Simulation summary

DFT (r2SCAN) predicts that cubic magnesium fluorozirconate has a strongest Raman line above 50 cm⁻¹ of 255 cm⁻¹, a scattering efficiency of the strongest Raman line above 50 cm⁻¹ of 22.4 10⁻⁹ per cm and steradian, a scattering efficiency of all the Raman lines above 50 cm⁻¹, longitudinal ones aside of 36.5 10⁻⁹ per cm and steradian, a share of the strongest Raman line in the spectrum's area of 61 % and a highest vibration at Γ, without the longitudinal shift of 659 cm⁻¹. r²SCAN+D3 predicts that orthorhombic-I ZrO2 (space group Pbca) (remark: with a line 68% as strong at 404 cm⁻¹) has a strongest Raman line above 50 cm⁻¹ of 340 cm⁻¹. DFT (r2SCAN) gives KTb2CuSe4 (space group Cmcm) (remark: with a line 78% as strong at 98 cm⁻¹) a strongest Raman line above 50 cm⁻¹ of 171 cm⁻¹. r²SCAN+D3 predicts that ZnSe (zinc monoselenide) (space group P6₂22) (remark: with a line 73% as strong at 231 cm⁻¹) has a strongest Raman line above 50 cm⁻¹ of 169 cm⁻¹. r²SCAN+rVV10 gives RbTbCdTe₃ (space group Cmcm) a strongest Raman line above 50 cm⁻¹ of 127 cm⁻¹, a scattering efficiency of the strongest Raman line above 50 cm⁻¹ of 783.9 10⁻⁹ per cm and steradian, a scattering efficiency of all the Raman lines above 50 cm⁻¹, longitudinal ones aside of 2263.1 10⁻⁹ per cm and steradian, a share of the strongest Raman line in the spectrum's area of 35 % and a highest vibration at Γ, without the longitudinal shift of 168 cm⁻¹. r²SCAN+D3 predicts that ZnS (space group P6222) has a strongest Raman line above 50 cm⁻¹ of 341 cm⁻¹, a scattering efficiency of the strongest Raman line above 50 cm⁻¹ of 139.2 10⁻⁹ per cm and steradian, a scattering efficiency of all the Raman lines above 50 cm⁻¹, longitudinal ones aside of 258.7 10⁻⁹ per cm and steradian, a share of the strongest Raman line in the spectrum's area of 54 % and a highest vibration at Γ, without the longitudinal shift of 341 cm⁻¹. When ZnS (F-43m) is measured, the highest zone-centre phonon is 276.9 cm⁻¹ (inelastic neutron scattering at room temperature). DFT (r2SCAN) predicts that WC-type hafnium monosulfide (space group P-6m2) has a strongest Raman line above 50 cm⁻¹ of 316 cm⁻¹ and a highest vibration at Γ, without the longitudinal shift of 316 cm⁻¹. DFT (r2SCAN) gives BaLa₂O₄ (space group Pnma) (remark: with a line 95% as strong at 342 cm⁻¹) a strongest Raman line above 50 cm⁻¹ of 321 cm⁻¹. DFT (LDA) gives InAsS (space group Pnma) (remark: with a line 87% as strong at 201 cm⁻¹) a strongest Raman line above 50 cm⁻¹ of 58 cm⁻¹.